Formula, Symmetry, Case, Theory, Remark, Result, expt.
TaWSSe3, Pm, "As substituting for Se (site 5 of 6), 16.7% As", PBE+D3(BJ), -, lattice constant a 5.772 Å; lattice constant b 3.252 Å; lattice constant c 12.67 Å; mean distance from the doped site to its 3 nearest neighbours 2.670 Å; change in volume per atom -0.951 %, -
tetragonal CoNi2Fe, #123, -, PBEsol, -, volume 10.6 Å³ per atom, -
monoclinic Si2GeN4 (010), #11, 5.9 Å thin film, revPBE, -, ionization energy 5.81 eV, -
orthorhombic PtPdSi2 (010), #26, 18.2 Å thin film, revPBE, doubtful: it includes the strain energy of another functional's geometry, surface energy 1.83 J/m², -
trigonal B6N3SbP2, #157, -, GFN1-xTB (tight binding), -, volume 10.0 Å³ per atom, -
4H-zinc sulphide (11-20), #186, 7.6 Å thin film, PBEsol, -, electron affinity 3.53 eV, ZnS (phase not stated): electron affinity 3.82 eV (300 K)
WSSe, Pm, "sheet, 1 layer", PBE0@PBE, -, calculated band gap 3.02 eV, "WSSe (P3m1): optical gap 1.9 eV (film, 1 layer, 0 K, photoluminescence)"
Al3P2As, Imm2, "(010) surface, 5.9 Å film", r2SCAN, -, electron affinity 5.09 eV, -
hexagonal HfMoN2 (11-20), #187, 10.8 Å thin film, PBE, doubtful: it includes the strain energy of another functional's geometry, surface energy 1.40 J/m², -
trigonal In2GaAs2Sb (11-20), #156, 4.3 Å thin film, PBEsol, -, surface energy 0.40 J/m², -
hexagonal SiGe (10-10), #186, H-terminated 10.2 Å slab, PBE, doubtful: it includes the strain energy of another functional's geometry, surface energy relative to the bulk and H2 molecules 0.209 J/m², -
rhombohedral CoCu, #166, "neutral cobalt vacancy, simulation box of 32 atoms", PBEsol, -, mean outward shift of the defect site's first shell of neighbours -0.026 Å; largest shift of a host atom 0.039 Å, -